We ran DFT-HSE06 on rhombohedral potassium niobium oxide (#160) and found that its calculated widest gap near the Fermi level is 3.683 eV and its calculated gap between filled and empty levels is 3.683 eV.
We ran r2SCANh on SnSi4C (#156) and found that its calculated widest gap near the Fermi level is 0.538 eV and its calculated gap between filled and empty levels is 0.538 eV.
When the point defect C_N (next to 2 Ga and 2 In) in ordered In0.25Ga0.75N (#115) (1 in every 16 substituted) is calculated with DFT-r2SCAN, the calculated widest gap near the Fermi level is 0.871 eV and the calculated gap between filled and empty levels is 0.000 eV. As measured, In0.25Ga0.75N (alloy, P63mc) has a band gap of 2.55 eV (film, 105 nm, 295 K, optical transmission).
We ran DFT-r2SCAN on Hf2TiVO8 (#47) and found that its calculated widest gap near the Fermi level is 0.626 eV and its calculated gap between filled and empty levels is 0.275 eV.
We ran optB88-vdW on the point defect Sn_P in Zn4P6N12S (#217) (1 in every 12 substituted) and found that its calculated widest gap near the Fermi level is 4.060 eV and its calculated gap between filled and empty levels is 0.000 eV.
We ran DFT-HSE06 on strontium metatantalate (SrTa2O6) (#62) and found that its calculated widest gap near the Fermi level is 4.830 eV and its calculated gap between filled and empty levels is 4.830 eV. Experiment gives it a band gap of 4.4 eV (powder, diffuse-reflection absorption spectroscopy).
When Au substituting for Zn in CdZnSi2As4 (I-4) (1 in 8) is calculated with DFT-HSE06, the calculated widest gap near the Fermi level is 1.000 eV and the largest spin moment on one atom is 0.144 μB.
When Mg2CdZn2O5 (I-4m2) is calculated with HSE12, the calculated widest gap near the Fermi level is 3.202 eV and the calculated gap between filled and empty levels is 3.202 eV.
When FeGa3 (P42/mnm) is calculated with DFT-HSE06, the calculated widest gap near the Fermi level is 0.960 eV and the calculated gap between filled and empty levels is 0.960 eV.
When the neutral point defect V_Sb (11-fold site) in Cs2Sb (#62) (supercell of 48 atoms) is calculated with revPBE0 (remark: doubtful), the calculated widest gap near the Fermi level is 0.809 eV and the calculated gap between filled and empty levels is 0.809 eV.
When a neutral Se-on-S antisite in Zn4SSe3 (I-42m) (32-atom cell) is calculated with DD-r2SCANH, the calculated widest gap near the Fermi level is 2.893 eV and the calculated gap between filled and empty levels is 2.893 eV.
When Ga5AlAs2Sb4 (#6) is calculated with DFT-HSE06, the calculated widest gap near the Fermi level is 0.632 eV and the calculated gap between filled and empty levels is 0.632 eV.
We ran HSE06+D3(BJ) on Te substituting for Se (site 2 of 2) in SeS (P212121) (1 in 16) and found that its calculated widest gap near the Fermi level is 2.031 eV and its calculated gap between filled and empty levels is 2.031 eV.
When Mn substituting for Sb in tetradymite-type Sb2SeTe2 (R-3m) (1 in 14) is calculated with HSE06+D3(BJ) (remark: doubtful), the calculated widest gap near the Fermi level is 0.234 eV. In the lab, undoped Sb2SeTe2 (R-3m) shows a band gap of 0.34 eV (296 K, optical transmission).
When S substituting for O (site 1 of 3) in MgZn2O3 (Cc) (1 in 18) is calculated with DD-r2SCANH, the calculated widest gap near the Fermi level is 4.151 eV and the calculated gap between filled and empty levels is 4.151 eV. In the lab, MgZn2O3 (alloy, P63mc) shows a band gap of 3.99 eV (film, optical transmission).
When the point defect Mg_In (5-fold site) in Cd3In2O6 (#160) (1 in every 6 substituted) is calculated with PBEsol+D3 (remark: doubtful: a missing or small moment may come from starting with too little spin, or none), the calculated widest gap near the Fermi level is 0.299 eV.
We ran DFT-HSE06 on the point defect Mg_Ca in powellite (calcium molybdate) (1 in every 8 substituted) and found that its calculated widest gap near the Fermi level is 4.898 eV and its calculated gap between filled and empty levels is 4.898 eV. In the lab, undoped CaMoO4 (I41/a) shows a band gap of 3.87 eV (powder, optical band gap).
We ran AK13 on HfZr3O8 (I-42m) and found that its calculated widest gap near the Fermi level is 4.629 eV and its calculated gap between filled and empty levels is 4.629 eV.
We ran DFT-PBEsol on Zn4SSeTe2 (I-4) and found that its calculated widest gap near the Fermi level is 1.282 eV and its calculated gap between filled and empty levels is 1.282 eV.
We ran r2SCAN+rVV10 on the point defect Bi_Te (site 4 of 4) in SiSb4Te7 (#164) (1 in every 28 substituted) and found that its calculated widest gap near the Fermi level is 0.239 eV and its calculated gap between filled and empty levels is 0.000 eV.
We ran r2SCANh+SOC on Se substituting for S (site 2 of 3) in wurtzite-stannite Cu2HgGeS4 (Pmn21) (1 in 16) and found that its calculated widest gap near the Fermi level is 1.023 eV and its calculated gap between filled and empty levels is 1.023 eV. Experiment gives undoped Cu2HgGeS4 (high-temperature orthorhombic, Pmn21) a band gap of 1.6 eV.
We ran DD-PBE0 on α-MoO3 (Pnma) and found that its calculated widest gap near the Fermi level is 3.599 eV and its calculated gap between filled and empty levels is 3.599 eV. Measurements on MoO3 (Pnma) find a band gap of 3.0 eV (orthorhombic layered).
When 8H-silicon carbide is calculated with DD-PBE0, the calculated widest gap near the Fermi level is 2.679 eV and the calculated gap between filled and empty levels is 2.679 eV. In the lab, it shows a band gap of 2.8 eV (8-layer polytype, optical).
We ran AM05 on the neutral point defect Hg_Se (site 5 of 7) in Cd5Hg2Se7 (#1) (supercell of 28 atoms) and found that its calculated widest gap near the Fermi level is 0.330 eV and its calculated gap between filled and empty levels is 0.181 eV.
We ran vdW-DF2 on Cd4SSeTe2 (#115) and found that its calculated widest gap near the Fermi level is 0.253 eV and its calculated gap between filled and empty levels is 0.253 eV.
When the point defect Ni_Pd (site 3 of 3) in tetragonal palladium(II) sulfide (1 in every 16 substituted) is calculated with DFT-HSE06, the calculated widest gap near the Fermi level is 0.882 eV and the calculated gap between filled and empty levels is 0.882 eV. As measured, undoped PdS (P42/m) has an optical gap of 1.6 eV (at an unstated temperature).
We ran DFT-HSE06 on a neutral Ga vacancy (next to 3 As and 1 Sb) in Ga4PAs2Sb (Pm) (32-atom cell) and found that its calculated widest gap near the Fermi level is 0.302 eV and its calculated gap between filled and empty levels is 0.000 eV.
When bismuth oxytelluride (Bi2O2Te) (#139) is calculated with TPSSh, the calculated widest gap near the Fermi level is 0.230 eV and the calculated gap between filled and empty levels is 0.230 eV.
When the neutral point defect V_Si in In2GeSiO7 (#8) (supercell of 44 atoms) is calculated with RS-DDH, the calculated widest gap near the Fermi level is 3.502 eV, the calculated gap between filled and empty levels is 3.502 eV, the net spin moment of the cell is 2 μB and the largest spin moment on one atom is 0.789 μB.
When S substituting for O in Na3WO4Cl (P4/nmm) (1 in 16) is calculated with DFT-HSE06, the calculated widest gap near the Fermi level is 4.996 eV and the calculated gap between filled and empty levels is 4.996 eV.
When the neutral point defect Te_Se in K2PbSeTe (#11) (supercell of 40 atoms) is calculated with r2SCAN+rVV10, the calculated widest gap near the Fermi level is 1.352 eV and the calculated gap between filled and empty levels is 1.352 eV.
When CsLiMgS2 (#119) is calculated with r2SCAN+D4, the calculated widest gap near the Fermi level is 3.809 eV and the calculated gap between filled and empty levels is 3.809 eV.